We ran SCAN0 on Ba2OTe (space group P4/nmm) (-3% biaxial strain in the (001) plane, other dimensions held) and found that its calculated band gap E$_g$ is 3.44 eV. Experimentally, unstrained Ba2OTe (P4/nmm) has an optical gap of 3.0 eV (approximate value).
We ran HSE06 on SrAg$_2$Te$_2$ (space group C2/c) and found that its calculated band gap E$_g$ is 1.82 eV.
We ran PBEsol on MgZn4S4Te (space group I-4m2) (on the lattice of MgCd4S4Te) and found that its calculated band gap E$_g$ is 0.68 eV.
We ran TM on MgCu2GeTe4 (space group Amm2) and found that its calculated band gap E$_g$ is 0.00 eV.
When La$_2$STeH$_2$ (space group P$\bar{3}$m1) (+3% uniaxial strain along [1-100], other dimensions held) is calculated with HSE06, the calculated band gap E$_g$ is 2.49 eV.
We ran HSE06 on MgSc$_2$ZrO$_6$ (space group R3) and found that its calculated band gap E$_g$ is 6.16 eV.
When Pb5Sn2S7 (space group C2/m) (at 2 GPa) is calculated with HSE06, the calculated band gap E$_g$ is 0.29 eV.
We ran TASK on Pb$_2$MgSnS$_4$ (space group Pmm2) and found that its calculated band gap E$_g$ is 0.16 eV.
When ordered Sn$_2$Ge$_{0.5}$Si$_{0.5}$C (space group Pm) is calculated with SCAN, the calculated band gap E$_g$ is 0.00 eV.
When ordered Sr$_{1.5}$Ca$_{2.5}$NiS$_6$ (space group R32) (-2.4% biaxial strain in the (11-20) plane) is calculated with vdW-DF3-opt2, the calculated band gap E$_g$ is 0.29 eV.
We ran HLE17 on ordered CdS$_{0.5}$Se$_{0.25}$Te$_{0.25}$ (space group P$\bar{4}$m2) and found that its calculated band gap E$_g$ is 1.33 eV.
When ordered SnZrS$_{3.5}$Se$_{0.5}$ (space group P3m1) is calculated with HSE06+D3(BJ), the calculated band gap E$_g$ is 1.19 eV.
When Sn2PtS4Se2 (space group C2/m) is calculated with SG4, the calculated band gap E$_g$ is 0.52 eV.
We ran SCC-DFTB+LJ (tight binding) on C$_{15}$H$_{10}$O$_2$ (space group P$\bar{1}$) (at 2 GPa) and found that its calculated band gap E$_g$ is 2.20 eV.
We ran r2SCAN on Mn$_4$NiAl$_5$ (space group P4/mmm) and found that its calculated band gap E$_g$ is 0.00 eV.
We ran HSE06 on VMo2Se6 (space group P-31m) and found that its calculated band gap E$_g$ is 0.00 eV.
When HfZrTa2N4 (space group R3m) (on the lattice of HfZrV2N4) is calculated with N12, the calculated band gap E$_g$ is 0.00 eV.
When Fe$_2$Co$_2$In (space group R$\bar{3}$m) is calculated with HSE03, the calculated band gap E$_g$ is 0.00 eV.
We ran r2SCAN on ordered Mg$_{0.8}$Zn$_{0.2}$Se$_{0.2}$Te$_{0.8}$ (space group Cm) (+1.5% biaxial strain in the (001) plane) and found that its calculated band gap E$_g$ is 2.57 eV.
We ran LDA on AuCu2Sn3 (space group P63/mmc) and found that its calculated band gap E$_g$ is 0.00 eV.
We ran HSE06 on Ta$_2$AgCo$_3$Ni$_2$ (space group Cmmm) and found that its calculated band gap E$_g$ is 0.00 eV.
When VCo (space group Pm$\bar{3}$m) (+3% uniaxial strain along [111]) is calculated with HSE06, the calculated band gap E$_g$ is 0.00 eV.
When cubic BaZrO3 (space group Pm-3m) (-2% biaxial strain in the (110) plane) is calculated with HISS, the calculated band gap E$_g$ is 5.42 eV. When unstrained BaZrO3 (perovskite, Pm-3m) is measured, the band gap is 5.0 eV (powder, optical spectroscopy).
When BaCu$_2$S$_2$ (space group I4/mmm) (+0.75% uniaxial strain along [110]) is calculated with vdW-DF-cx, the calculated band gap E$_g$ is 0.42 eV. Measurements on unstrained BaCu2S2 (phase not stated) find a band gap of 2.3 eV.